Calculated properties

orthorhombic SrAcPt2 [Amm2, no. 38] was studied in r2SCAN, where its V/N equals 27 Å3/atom. Within r2SCAN, B2 DyCd is found to have an average Bader volume of Dy of 19.9 Å³ and an average Bader volume of Cd of 31.6 Å³. tetragonal VNiRh6 [I4/mmm, no. 139] was studied in r2SCAN (remark: metallic, and in good metals electrons carry most of the heat), where its B/G equals 1.92, its vl equals 6.33 km s⁻¹, its transverse elastic wave velocity vt equals 3.51 km s⁻¹, its average acoustic velocity equals 3.91 km s⁻¹, its Debye temp. equals 492 K and its lower limit of lattice thermal conductivity equals 1.3 W/mK. Within r2SCAN, monoclinic Ca2Au8Sn [C2/m, no. 12] is found to have a calculated E_gap with SO coupling of 0.00 eV. Na3Sc2PuTe6 [C2/m] was studied in r2SCAN+rVV10, where its centre of gravity of the occupied Te 5s states with respect to the top of the valence band equals -10.62 eV, its n(Te 5p) per atom summed over filled states equals 4.8 and its centre of gravity of the occupied Te 5p states with respect to the top of the valence band equals -2.21 eV. monoclinic Sc3MgN [P2_1/m, no. 11] was studied in r2SCAN, where its compression modulus equals 72 GPa. Within r2SCAN+rVV10, orthorhombic Ba3NbP4 [Pnma, no. 62] is found to have a crystal density of 4.53 g/cc. Within HSE06, tetragonal LaWN3 (lanthanum tungsten nitride) [P4mm, no. 99] is found to have a calculated band-gap energy of 0.1 eV. As measured, LaWN3 (R3c) has a band gap of 1.2 eV (powder). Within r2SCAN, monoclinic Zr2NiRh [P2_1/m, no. 11] is found to have a n(Zr 4d) per atom summed over filled states of 3.0, a mean energy of the filled zirconium 4d states measured from the Fermi level of -2.35 eV, a n(Ni 3d) per atom summed over filled states of 8.8, a mean energy of the filled nickel 3d states measured from the Fermi level of -2.11 eV, a n(Rh 4d) per atom summed over filled states of 8.3 and a mean energy of the filled rhodium 4d states measured from the Fermi level of -3.10 eV. monoclinic Fe3Ge2O8 [P2_1/c, no. 14] was studied in r2SCAN+U, where its n(Fe 3d) per atom summed over filled states equals 5.8, its centre of gravity of the occupied Fe 3d states with respect to the top of the valence band equals -5.71 eV, its n(Ge 4s) per atom summed over filled states equals 0.5, its centre of gravity of the occupied Ge 4s states with respect to the top of the valence band equals -9.13 eV, its n(Ge 4p) per atom summed over filled states equals 1.0 and its centre of gravity of the occupied Ge 4p states with respect to the top of the valence band equals -5.98 eV. orthorhombic Y4PtAl3 [Pmm2, no. 25] was studied in r2SCAN, where its log-log slope of magnetic moment versus volume equals -2.94 and its bulk modulus (K) equals 68.2 GPa. Within r2SCAN, triclinic CdZn2(BO3)2 [P1, no. 1] is found to have a NN B–O separation of 1.36 Å, a NN Zn–O separation of 1.92 Å and a NN Cd–O separation of 2.16 Å.